First-principles data

Calculations on a nanosheet of BN [P-6m2] (2L) with HSE06@PBE yield a theoretical bandgap energy of 5.72 eV. Experiment gives BN (P-6m2) an optical gap of 6.1 eV (film, 1 layer, 10 K, deep-UV reflectance and photoluminescence).

With WC, we obtain for the hcp Co (0001) surface (film thickness 14.1 Å) a theoretical bandgap energy of 0.00 eV. When bulk Co (P63/mmc) is measured, the band gap is 0 eV (a metal, no gap).

With LDA, we obtain for GaSe [Cm] a theoretical bandgap energy of 0.57 eV. As measured, GaSe (layered) has a band gap of 2.05 eV.

With PBEsol, we obtain for the PbSnSe2 (100) surface [P4/nmm] (film thickness 8.7 Å) a theoretical bandgap energy of 0.80 eV.